First-principles data

When monoclinic Cu2MoO4 (C2/c, #15) is calculated with r²SCAN+U, the volume is 12.5 Å³ per atom.
When tetragonal TiW6Re3 (P4/nmm, #129) is calculated with r²SCAN, the volume is 15.5 Å³ per atom.
When tetragonal Be2SiO4 (I-4, #82) is calculated with r²SCAN, the volume is 8.5 Å³ per atom. Experimentally, Be2SiO4 (R-3) has a volume of 8.82 Å³/atom (diffraction).
We ran r²SCAN+rVV10 on rhombohedral MgGe4Te5 (R-3m, #166) and found that its volume is 26.3 Å³ per atom.
When Co7O8 (P1) is calculated with r²SCAN+U, the volume is 12.5 Å³ per atom.
We ran r²SCAN on orthorhombic LiCa3C20 (Pmmm, #47) and found that its volume is 10.1 Å³ per atom.
We ran r²SCAN on tetragonal ScMn2Pd9 (P4/mmm, #123) and found that its volume is 15.1 Å³ per atom.
When triclinic CAsOF7 (P1, #1) is calculated with r²SCAN+rVV10, the volume is 12.6 Å³ per atom.